DFT results

1. InTaF<sub>6</sub> (#166): TASK hole mass (harmonic mean over directions) 1.698 m_e
2. NbAgNi<sub>4</sub> (#216): HSEsol lowest optical phonon at the zone centre (negative if imaginary) 101.7 cm⁻¹
3. Sc<sub>6</sub>WO<sub>12</sub> (#148), lattice fixed to that of Ti<sub>6</sub>WO<sub>12</sub>: MS1 calculated band gap 3.4 eV
4. Au<sub>2</sub>ZnSiS<sub>4</sub> (#31), -1.2% (001) biaxial strain: DFT (r2SCAN) volume 21 Å³/atom
5. 21R-SiC, +3.6% [1-100] uniaxial strain: PET-OMAD-S+D3(BJ) (machine-learned potential) volume 10 Å³/atom; vs lab value: unstrained SiC (P3m1): volume 10.35 Å³/atom (diffraction)
6. ZrAuCd<sub>4</sub> (#191): DFT (r2SCAN) calculated band gap 0.0 eV
7. PbCd<sub>2</sub>SSe<sub>2</sub> (#164): DFT (r2SCAN) volume 24 Å³/atom
8. GaB<sub>4</sub>P<sub>4</sub>Sb (#82): DFT (LDA) volume 14 Å³/atom
9. AlGa<sub>3</sub>TiO<sub>8</sub> (#8): DFT (r2SCAN) volume 11 Å³/atom
10. Al<sub>4</sub>PAs<sub>2</sub>Sb (#111): GAM (remark: without LO-TO splitting) highest zone-center phonon frequency 383 cm-1
11. Cd<sub>2</sub>SnGeN<sub>4</sub> (#82), lattice fixed to that of Zn<sub>2</sub>SnGeN<sub>4</sub>: DFT-PBEsol (remark: without LO-TO splitting) highest zone-center phonon frequency 852 cm-1
12. Y6WO12 (R-3), -1.5% biaxial strain in the (11-20) plane: hybrid DFT (HSE06) calculated smallest direct gap 4.573 eV
13. SrLa (#129): DFT (LDA) (remark: doubtful) mean Fermi velocity 1.900 10⁵ m/s
14. CoPt<sub>5</sub> (#123): DFT-PBEsol net magnetic moment 0.5 μB/atom
15. K2Se (Fdd2): PBEsol+D3 volume 33 Å³/atom; vs lab value: K2Se (Fm-3m): volume 37.69 Å³/atom (diffraction)
16. SbAsTeSe<sub>2</sub> (#8): rVV10 (remark: doubtful) mean electron effective mass 0.12 m_e